Formula	Space group	Case	Functional	Remark	Result	lab value
SiGe$_{2}$N$_{4}$	I$\bar{4}$2d	biaxially strained by -0.5% in the (001) plane	PBEsol	-	calculated smallest direct gap 2.750 eV	-
AlGa$_{2}$N$_{3}$	Cm	-	PET-OMAD-S (machine-learned potential)	-	volume 11.1 Å³/atom	-
CSi$_{9}$	I$\bar{4}$m2	-	TPSS	-	calculated band gap 0.00 eV	-
WSeTe	-	sheet	PBE	without LO-TO splitting	highest zone-center phonon frequency 273 cm-1	-
Mn$_{2}$YKO$_{6}$	P$\bar{6}$m2	-	PBE	-	net magnetic moment 0.60 μB/atom	-
ordered NiGe$_{0.25}$Si$_{0.75}$	Pm	-	PBEsol	doubtful: it includes the strain energy of another functional's geometry	formation energy -0.52 eV/atom	-
spinel copper cobaltite	-	-	PET-OMat-S (machine-learned potential)	-	volume 9.5 Å³/atom	-
FeKSe$_{2}$	C2/c	biaxially strained by -1% in the (001) plane	PBEsol	-	largest spin moment on one atom 2.614 μB; energy relative to the unstrained cell 0.649 meV/atom; mean in-plane stress, positive in tension -0.420 GPa	unstrained FeKSe2 (C2/c): ordered moment = 3 μB (for Fe, moment perpendicular to chain)
double perovskite Ba2ScNbO6	Fm-3m	-	PBEsol	-	static dielectric constant 51.4	Ba2ScNbO6 (phase not stated): static permittivity = 35.7 (ceramic, microwave)
NiCo$_{3}$Fe$_{4}$	Cmmm	under +4.5% shear between [100] and [010]	PBEsol	-	net magnetic moment 2.09 μB/atom	-
PtLi	Pm$\bar{3}$m	-	r²SCAN	-	elastic constant C44 71.83 GPa; Poisson's ratio (Hill average) 0.326; longitudinal speed of sound in a polycrystal 3.760 km/s; transverse speed of sound in a polycrystal 1.911 km/s; elastic Debye temperature 273.2 K	-
LaTaO$_{4}$ (lanthanum orthotantalate)	C2/c	constrained to the YTaO$_{4}$ lattice	PBE	-	calculated smallest direct gap 4.289 eV	-
NiPdGe	P3m1	-	MACE-MPA-0 (machine-learned potential)	without LO-TO splitting	highest zone-center phonon frequency 256 cm-1	-
O'3-NaNiO2	C2/m	-	LDA	-	net magnetic moment 0.25 μB/atom	-
CrS$_{2}$ (chromium disulfide)	R$\bar{3}$m	-	LDA	doubtful	calculated band gap 0.00 eV	-
LuTaO$_{4}$ (lutetium orthotantalate)	P$\bar{4}$m2	-	PBE	-	hole mass (harmonic mean over directions) 1.436 m_e	-
ordered AlP$_{0.5}$As$_{0.5}$	R3m	-	B3LYP+D3(BJ)-ATM	-	calculated smallest direct gap 3.581 eV	-
C$_{3}$Si	P$\bar{4}$m2	-	LDA	-	elastic constant C33 710.7 GPa; elastic constant C44 331.6 GPa; Poisson's ratio (Hill average) 0.141; Vickers hardness (empirical estimate) 42.91 GPa; longitudinal speed of sound in a polycrystal 14.07 km/s; transverse speed of sound in a polycrystal 9.095 km/s	-
BAsO$_{4}$ (boron arsenate)	I$\bar{4}$	constrained to the BPO$_{4}$ lattice	PBEsol	without LO-TO splitting	highest zone-center phonon frequency 950 cm-1	-
NaO$_{4}$I	I4$_{1}$/a	uniaxial strain ε = +2.4% along [110]	PW91	-	volume 15.2 Å³/atom	unstrained NaO4I (I41/a): volume = 14.18 Å³/atom (diffraction)
B2 WMo	Pm-3m	-1.5% uniaxial strain along [111]	PBE	-	density of states within about 0.2 eV of the Fermi level 0.532 states/eV per atom; energy relative to the unstrained cell 3.848 meV/atom; uniaxial stress, positive in tension -5.279 GPa	-
PtHfS$_{4}$	P2/m	biaxially strained by -1% in the (100) plane	HSE06	-	calculated smallest direct gap 1.791 eV	-
BaCaHf2O6	P4/mmm	-	r²SCAN	-	mean electron effective mass 0.50 m_e	-
CsCl-type LaHg	Pm-3m	+3% biaxial strain in the (001) plane	PBEsol	-	volume 28.6 Å³/atom	unstrained LaHg (Pm-3m): volume = 28.85 Å³/atom (diffraction)